Simulation summary

With HSE, we obtain for Fe2Cr3O12 (space group P21/c) (on the lattice of Fe2Se3O12) a magnetic moment of 0.59 Bohr magnetons per atom.
With vdW-DF-cx, we obtain for Mn4Fe2InGa intermetallic (space group Pmmm, no. 47) a magnetic moment of 1.54 Bohr magnetons per atom.
With DFT-LDA, we obtain for Cl2CrF4La (space group I4/mmm, no. 139) a magnetic moment of 0.38 Bohr magnetons per atom.
Calculations on FeRuPt4Ni4 intermetallic (space group P4mm, no. 99) (+1.5% (110) biaxial strain) with HSE yield a magnetic moment of 0.95 Bohr magnetons per atom.
With HSE, we obtain for the cesium erbium sulfide CsErS2 (space group P63/mmc, no. 194) (remark: not the ground state) a magnetic moment of 0.75 Bohr magnetons per atom.
With GGA-PBEsol, we obtain for the barium chromium oxide Ba3Cr2O8 (space group R-3m, no. 166) ((10-10) plane strained biaxially by +2.25%, remaining dimensions unchanged) a magnetic moment of 0.15 Bohr magnetons per atom.
Calculations on the gadolinium silver oxide GdAgO2 (space group R-3m, no. 166) with GGA-PBEsol yield a magnetic moment of 1.75 Bohr magnetons per atom.
In experiments on unstrained Mn2FeSn (alloy, P63/mmc), the saturation moment per atom is 1.045 μB (5 K, neutron powder diffraction). With DFT-LDA, we obtain for Mn2FeSn intermetallic (space group P4/mmm, no. 123) (keeping the Mn2FeGe lattice) a magnetic moment of 1.33 Bohr magnetons per atom.
Calculations on the molybdenum thallium chloride MoTlCl6 (space group Fm-3m, no. 225) with GGA-PBEsol yield a magnetic moment of 0.12 Bohr magnetons per atom.
Calculations on CsCl-type CoSi (space group Pm-3m) (-4.5% biaxial strain in the (001) plane, other dimensions held) with WC yield a magnetic moment of 0.20 Bohr magnetons per atom.
Calculations on the manganese mercury selenide MnHg3Se4 (space group P-43m, no. 215) (spins antiparallel between neighbouring (001) planes) with HSE yield a magnetic moment of 0.00 Bohr magnetons per atom.
Calculations on A-type Ce2O3 ((11-20) plane strained biaxially by -4.5%, remaining dimensions unchanged) with r²SCAN yield a magnetic moment of 0.40 Bohr magnetons per atom.
With r²SCAN, we obtain for Y2ScNi9 intermetallic (space group R-3m, no. 166) a magnetic moment of 0.15 Bohr magnetons per atom.
Calculations on Mn3Fe2Ni2 intermetallic (space group Imm2, no. 44) with r²SCAN yield a magnetic moment of 2.35 Bohr magnetons per atom.
With GGA-PBEsol, we obtain for Al2Co2FeHfIr2 (space group P-4m2, no. 115) a magnetic moment of 0.70 Bohr magnetons per atom.
Experimentally, unstrained Mn2CoGe (F-43m) has a saturation moment per atom of 0.7475 μB (polycrystal, 5 K, SQUID). Calculations on Mn2CoGe (space group P4/mmm) (-1.5% biaxial strain in the (001) plane) with GGA-PBEsol yield a magnetic moment of 1.24 Bohr magnetons per atom.
Calculations on the iron palladium selenide FePd2Se2 (space group Ibam, no. 72) (-1.6% axial strain in the [010] direction) with HSE yield a magnetic moment of 0.45 Bohr magnetons per atom.
Calculations on Co3IrN (space group Pm-3m) with optB88-vdW yield a magnetic moment of 0.90 Bohr magnetons per atom.
Calculations on C6CrGe3Ta2 (space group P3m1, no. 156) with SCAN yield a magnetic moment of 0.21 Bohr magnetons per atom.
With r²SCAN, we obtain for the samarium aluminum hydride SmAlH6 (space group R-3m, no. 166) a magnetic moment of 0.62 Bohr magnetons per atom.
Calculations on MnFeCo6 intermetallic (space group Pmmm, no. 47) with GGA-PBEsol (remark: doubtful) yield a magnetic moment of 0.98 Bohr magnetons per atom.
Calculations on the strontium titanium nickel arsenide SrTiNiAs2 (space group C2, no. 5) with r²SCAN yield a magnetic moment of 0.06 Bohr magnetons per atom.
Calculations on EuPd5 intermetallic (space group F-43m, no. 216) with mBEEF yield a magnetic moment of 1.11 Bohr magnetons per atom.
With DFT-LDA, we obtain for the hafnium titanium chromium nitride HfTi2Cr2N5 (space group R3m, no. 160) a magnetic moment of 0.43 Bohr magnetons per atom.
Calculations on Mn3S2Te (space group P63mc, no. 186) with GGA-PBEsol yield a magnetic moment of 2.42 Bohr magnetons per atom.
Calculations on PdNi intermetallic (space group Cmcm, no. 63) (FM state) with DFT-LDA yield a magnetic moment of 0.52 Bohr magnetons per atom.
With WC, we obtain for MgCoSn (space group P4/nmm) a magnetic moment of 0.00 Bohr magnetons per atom.
Measurements on unstrained UIr (P21/c) find a saturation moment per atom of 0.25 μB (2 K, magnetisation along the easy axis). With PBEsol+SOC, we obtain for UIr intermetallic (space group P21/c, no. 14) (+4.5% axial strain in the [010] direction) (remark: doubtful) a magnetic moment of 0.43 Bohr magnetons per atom.
Calculations on CrCoPt6 intermetallic (space group P4mm, no. 99) (-2% (001) biaxial strain) with HSE yield a magnetic moment of 0.00 Bohr magnetons per atom.
Calculations on TiIrCoCu intermetallic (space group Pmmm, no. 47) with BLYP yield a magnetic moment of 0.16 Bohr magnetons per atom.
Calculations on the chromium nickel telluride Cr5NiTe8 (space group P2/m, no. 10) ((001) plane strained biaxially by -1.5%, remaining dimensions unchanged) with HSE (remark: doubtful) yield a magnetic moment of 1.01 Bohr magnetons per atom.
Calculations on CoPd4Ni2Cu intermetallic (space group P4mm, no. 99) (-1% (001) biaxial strain) with GGA-PBEsol (remark: doubtful: the k-mesh, or the interpolation on it, may be too coarse) yield a magnetic moment of 0.57 Bohr magnetons per atom.